Crystal & Space group & Case & Functional & Remark & Result & experiment \\
\hline
NaNbO3 & R3c & - & DFT (r2SCAN) & without LO-TO splitting & highest Γ-point phonon frequency 917 cm⁻¹ & - \\
Cu3Au-type VPt3 & - & -1.5% biaxial strain parallel to (111), zero out-of-plane strain & DFT (PBE) & - & calculated VBM–CBM gap 0.00 eV & - \\
ordered Hf0.25Zr0.75O2 & P-4m2 & uniaxial [001] strain of +3.6% & DFT (PBE) & - & orientationally averaged effective hole mass (harmonic average) 1.353 m_e; E_strained − E_unstrained 9.840 meV atom⁻¹; uniaxial stress σ (positive in tension) 7.224 GPa & - \\
ordered ZnGeSe1.5Te1.5 & Cm & - & PBE+D3(BJ) & - & volume per atom 26.2 A^3/atom & - \\
GaSe & - & ultrathin sheet, strained +1.2% along both in-plane axes & DFT (PBE) & - & minimum optical phonon frequency ω_min at the Γ point (imaginary modes negative) 53.76 cm⁻¹ & - \\
Mg3Y2P4 & P-43m & in the Mg3Y2As4 lattice & HSE06@PBE & - & calculated VBM–CBM gap 2.19 eV & - \\
GeSi2 & C2/m & uniaxial [100] strain of -3% & GFN1-xTB (tight binding) & doubtful: the gap is so narrow that the bands may be crossed or inverted & calculated VBM–CBM gap 0.08 eV & - \\
Mn2PtPd5 & P4/mmm & - & DFT (r2SCAN) & - & volume per atom 14.9 A^3/atom & - \\
TiHfCN & R-3m & uniaxially strained by +2% along [11-20], zero transverse strain & DFT (PBEsol) & - & average nearest-neighbor distance 2.185 Å; shortest bond length from C to its first coordination sphere 2.185 Å; d_max from C to its first coordination shell 2.243 Å & - \\
ordered Sn0.25Ge0.25Si0.5O2 & Cmm2 & ε_biax = -0.8% in the (100) plane & PBEsol+D3 & - & calculated VBM–CBM gap 2.35 eV & - \\
ordered In0.5Ga0.5P0.5As0.5 & C2 & atomic ordering with C2 symmetry & MACE-MPA-0 (machine-learned potential) & - & volume per atom 25.1 A^3/atom & - \\
orthorhombic PbCl2 & - & +3.6% biaxial strain parallel to (010), zero out-of-plane strain & DFT (PBEsol) & - & calculated minimum vertical band gap 3.829 eV & PbCl2 (Pnma): band gap = 4.86 eV (probably a direct gap, at an unstated temperature, from optical spectra, on microcrystals embedded in NaCl) \\
TiSi2O6 & C222 & - & PBEsol+SOC & - & calculated minimum vertical band gap 4.284 eV & - \\
GeTiN2 & R-3m & in the SnTiN2 lattice & DFT (PBE) & - & average nearest-neighbor distance 2.246 Å; mean distance d_avg of the 6 nearest atoms from the Ge site 2.541 Å & - \\
Mn2PdZn & P4/mmm & ε_biax = +1% in the (001) plane & DFT (PBE) & - & density of states within about 0.4 eV of the Fermi energy 0.809 states/eV per atom; maximum site-projected spin moment 3.665 μ_B; E_strained − E_unstrained 0.433 meV atom⁻¹; average in-plane stress (tensile positive) 0.411 GPa & - \\
ordered Sn1.5Ge2.5C & Imm2 & ε_biax = -1.5% in the (001) plane & MACE-MPA-0 (machine-learned potential) & - & E_strained − E_unstrained 1.854 meV atom⁻¹; average in-plane stress (tensile positive) -0.908 GPa & - \\
tetragonal WSi2 & I4/mmm & ε_biax = -1% in the (001) plane & PET-OMat-S (machine-learned potential) & - & minimum optical phonon frequency ω_min at the Γ point (imaginary modes negative) 266.1 cm⁻¹ & - \\
Sb2SeTe2 & R3m & -1.6% biaxial strain in the (0001) plane & r2SCAN+rVV10 & - & calculated VBM–CBM gap 0.25 eV & unstrained Sb2SeTe2 (alloy, R-3m): band gap = 0.42 eV (98 K, FTIR) \\
In2Al5BN8 & P3m1 & at 1.5 GPa & HSE06@PBE & - & calculated minimum vertical band gap 2.086 eV & - \\
BiRuO3 & R3c & +0.8% biaxial strain in the (0001) plane & DFT (LDA) & - & calculated VBM–CBM gap 0.00 eV & - \\
anatase-type ZrO2 & - & ε_biax = -1% in the (110) plane & DFT (PBEsol) & - & strain perpendicular to the (110) plane 1.285 % & - \\
CdPSe3 & R-3 & ε_biax = +2% in the (0001) plane & PET-OMAD-S+D3(BJ) (machine-learned potential) & - & E_strained − E_unstrained 5.350 meV atom⁻¹; average in-plane stress (tensile positive) 1.875 GPa & - \\
Pb2CGe & P63mc & - & DFT (PBE) & - & calculated VBM–CBM gap 0.00 eV & - \\
LiAuTe & Fddd & - & DFT (PBE) & - & electron effective mass m* 0.38 m_e & - \\
MnFePdNi9 & P4mm & - & DFT (PBEsol) & - & volume per atom 11.0 A^3/atom & - \\
ordered Si0.5Ge0.5 & Imm2 & - & DFT (PBEsol) & - & incompressibility 81 GPa & - \\
Li2ZrN2 & P-3m1 & - & GW (G₀W₀@PBE) & - & calculated VBM–CBM gap 2.44 eV & - \\
matlockite (PbFCl) & P4/nmm & ε_biax = -3% in the (100) plane & HSE06@PBE & - & calculated minimum vertical band gap 4.532 eV & unstrained PbFCl (P4/nmm): band gap = 5.2 eV (single crystal, reflection spectroscopy) \\
Fe6ZnSi & P2/m & - & DFT (PBE) & - & density of states within about 0.2 eV of the Fermi energy 0.630 states/eV per atom; near-E_F spin polarization -3.63 %; maximum site-projected spin moment 2.482 μ_B & - \\
SbSBr & Pnma & +0.75% biaxial strain in the (001) plane & PBE+D3(BJ) & - & volume per atom 26.2 A^3/atom & unstrained SbSBr (Pnma): volume = 26.01 Å³/atom (diffraction) \\
ordered Ta0.5Nb0.5WS2Se2 & P-6m2 & ε_biax = -1.6% in the (0001) plane & PBE+D3(BJ) & without LO-TO splitting & highest Γ-point phonon frequency 416 cm⁻¹ & - \\
ThCr2Si2-type LaCo2P2 & I4/mmm & spins alternating (100) planes & DFT (PBEsol) & - & calculated VBM–CBM gap 0.00 eV & LaCo2P2 (I4/mmm): band gap = 0 eV (a metal, no gap) \\